DFT results

1. In2Ga5PSb6 in R3m, +1.2% uniaxial strain along [0001]: r2SCAN E_strain 1.243 meV per atom, longitudinal stress in uniaxial tension (+) or compression (−) 1.173 GPa
2. TiW5Al2 in P-4m2: PBEsol atomic volume 15.2 Å^3/atom
3. Ti5Tl3 in Cmmm: PBEsol formation energy per atom 0.02 eV/atom
4. Hf3Zr3Ta2N2 in Fmmm: rev-vdW-DF2 calculated bandgap 0.00 eV
5. Hf2Nb3MoN6 in Amm2, under biaxial strain of -2% in the (001) plane: r2SCAN density of states within about 0.4 eV of the Fermi energy 0.331 states/eV per atom, E_strain 18.47 meV per atom, mean in-plane normal stress in the tension-positive convention -13.77 GPa
6. Np (neptunium) in P4/nmm, under biaxial strain of +2% in the (001) plane: r2SCAN perpendicular strain ε⊥ along the (001) normal -1.831 %
7. V2Ru3Ir3 in R-3m, +1.8% shear strain between [0001] and [11-20]: PBEsol density of states within about 0.2 eV of the Fermi energy 0.771 states/eV per atom, E_strain 2.262 meV per atom, shearing stress 2.971 GPa
8. RaCr2Bi2 in I4/mmm, +2% biaxial strain in the (110) plane, other dimensions held: EV93 net magnetization 0.00 μ_B/atom
9. SrMgAg2In2 in P-3m1: BLYP density of states within about 0.2 eV of the Fermi energy 0.428 states/eV per atom
10. Nb2C (niobium subcarbide) in P-3m1, +1.2% shear deformation between [1-100] and [11-20]: BLYP density of states within about 0.2 eV of the Fermi energy 0.505 states/eV per atom, average Fermi velocity 2.827 10⁵ m/s
11. Mn3PtPdNi7 in Pmmm: SOGGA calculated bandgap 0.00 eV
12. MnSn2 (manganese distannide) in P4/mmm: PBEsol (remark: not the ground state) atomic volume 21.6 Å^3/atom; vs observed: MnSn2 (I4/mcm): volume = 20.13 Å³/atom (diffraction)
13. MgCrSi4O10 in P4/ncc: HISS calculated bandgap 5.53 eV
14. VNb2CN2 in P-3m1: MACE-MPA-0 (machine-learned potential) shear modulus (VRH average) 132.9 GPa, E_VRH 342.9 GPa, C11 444.8 GPa, C12 202.4 GPa, C13 195.7 GPa, C33 383.4 GPa
15. PtZn7Ni in Fmm2: r²SCAN+rVV10 density of states within about 0.2 eV of the Fermi energy 0.300 states/eV per atom
16. AlPSSe3 in P1: MACE-MPA-0+D3(BJ) (machine-learned potential) atomic volume 24.5 Å^3/atom